First-principles data

Cd3BiNAs2 (P-6m2) (at 1.5 GPa) was studied in r2SCAN, where its lattice parameter a equals 4.359 Å, its unit-cell edge length c equals 11.00 Å, its density equals 6.514 g/cm³, its mean distance to the closest neighbouring atom equals 2.452 Å, its shortest center-to-vertex distance in the N coordination polyhedron equals 2.399 Å and its longest N bond length in the first coordination shell equals 2.517 Å.
Within PBE, AlNaSi (P4/nmm, tetragonal) is found to have a near-Fermi-level density of states (DOS, window half-width ≈ 0.2 eV) of 0.150 states/eV per atom.
zinc silicon nitride (R3m, rhombohedral) was studied in PBE, where its directionally averaged hole effective mass (harmonic mean) equals 0.593 m_e.
Mo2SeTe3 (P3m1) (+0.75% biaxial strain in the (0001) plane) was studied in LDA, where its directionally averaged hole effective mass (harmonic mean) equals 1.543 m_e.
MoHfS4 (P2/m, monoclinic) was studied in PBE+D3(BJ), where its near-Fermi-level density of states (DOS, window half-width ≈ 0.2 eV) equals 0.562 states/eV per atom.
NbTaCN (P4/mmm, tetragonal) was studied in PBEsol, where its volume per atom equals 10.7 Å³ per atom.
Within PBE0@PBE, a sheet of Bi2As2SeTe2S3 is found to have a calculated E_g (direct) of 1.877 eV.
BST 50/50 (P4/mmm, tetragonal) (ε_[001] = -1%, uniaxial) was studied in PBE (remark: doubtful), where its directionally averaged hole effective mass (harmonic mean) equals 1.199 m_e.
AlCo3Pd3Fe (P-4m2, tetragonal) was studied in PBEsol, where its volume per atom equals 12.6 Å³ per atom.
Within HSEsol, Be3CoO4 (Amm2) (remark: not the ground state) is found to have a calculated band gap E_g of 3.47 eV.
Au2SrSe4 (I41/a, tetragonal) was studied in LDA, where its E_f equals -0.62 eV atom⁻¹.
europium dihydride (P42/mnm, tetragonal) was studied in PBEsol (remark: doubtful), where its near-Fermi-level density of states (DOS, window half-width ≈ 0.2 eV) equals 0.820 states/eV per atom and its spin polarisation in the vicinity of the Fermi level equals 98.14 %.
Within r2SCAN, TaSbSe5 (I4mm) (remark: doubtful: it includes the strain energy of another functional's geometry) is found to have an E_f of 0.03 eV atom⁻¹.
t-tellurium (+1.2% (0001) biaxial strain) was studied in LDA (remark: without LO-TO splitting), where its highest optical phonon frequency at Γ equals 128 cm⁻¹. In experiments on unstrained Te (P3221), the highest zone-centre phonon is 141 cm⁻¹ (Raman at room temperature).
Within PBEsol, NbMnC (Pnc2) is found to have an E_f of -0.22 eV atom⁻¹.
Within optB88-vdW, MoReS2Te2 (P3m1, trigonal) (-2% (0001) biaxial strain) is found to have a volume per atom of 21.0 Å³ per atom.
Within SevenNet-0+D3(BJ) (machine-learned potential), HfZrSe4 (Pmmn) is found to have a volume per atom of 23.0 Å³ per atom.
Within PBE, MnFe (P4/mmm) (remark: doubtful: the run may have ended in a false, metastable or unconverged electronic or spin state) is found to have a volume per atom of 10.5 Å³ per atom.
Zn3CTe (Pmmm, orthorhombic) (P = 16 GPa) was studied in PBE, where its near-Fermi-level density of states (DOS, window half-width ≈ 0.2 eV) equals 0.198 states/eV per atom.
Within r²SCAN+D3(BJ), MoWS2Se2 (Cm, monoclinic) (-0.75% (100) biaxial strain) is found to have a volume per atom of 19.0 Å³ per atom.
Within HSE06, Ti2CaBaO6 (Amm2, orthorhombic) is found to have a calculated band gap E_g of 3.69 eV.
rock-salt PbSe (Fm-3m) was studied in LDA, where its volume per atom equals 27.6 Å³ per atom. In experiments on it, the volume is 28.71 Å³/atom (diffraction).
Ru3Hf2N5 (I4/mmm, tetragonal) was studied in LDA, where its E_f equals -0.90 eV atom⁻¹.
Within rev-vdW-DF2, Ge2As2Te5 (P-3m1, trigonal) (+1.6% biaxial strain parallel to (0001), zero out-of-plane strain) is found to have a strain energy per atom of 4.842 meV/atom and an average of the two in-plane principal stresses (tension taken as positive) of 1.728 GPa.
AuLuGe (P63mc, hexagonal) (ε_[11-20] = +1.5%, uniaxial) was studied in PBE, where its volume per atom equals 20.6 Å³ per atom. When unstrained AuLuGe (P63mc) is measured, the volume is 19.68 Å³/atom (diffraction).
Within PBEsol, Li8SiGeO8 (Amm2, orthorhombic) (ε_[010] = +1.6%, uniaxial) is found to have a longest Si bond length in the first coordination shell of 1.664 Å and a mean transverse normal strain of -0.370 %.
Within PBEsol, Cd4SSe2Te (Pm, monoclinic) (remark: doubtful: the gap is so narrow that the bands may be inverted) is found to have a directionally averaged hole effective mass (harmonic mean) of 0.125 m_e.
Within PET-MAD-S 1.6 (machine-learned potential), AlBP2 (R3m, rhombohedral) is found to have a volume per atom of 15.9 Å³ per atom.
Within SCAN, cubic perovskite lead zirconium oxide is found to have a volume per atom of 14.3 Å³ per atom. In the lab, PbZrO3 (Pbam) shows a volume of 14.25 Å³/atom (300 K, diffraction).
Within MACE-MPA-0+D3(BJ) (machine-learned potential), SnSiO4 (Ima2, orthorhombic) (remark: without LO-TO splitting) is found to have a highest optical phonon frequency at Γ of 1058 cm⁻¹.
Within PBEsol+U, W2ZnCdO8 (P2, monoclinic) is found to have a conduction-band effective mass of 1.88 m_e.
Within LDA, Cu2In2SSe3 (C2) (remark: without LO-TO splitting) is found to have a highest optical phonon frequency at Γ of 307 cm⁻¹.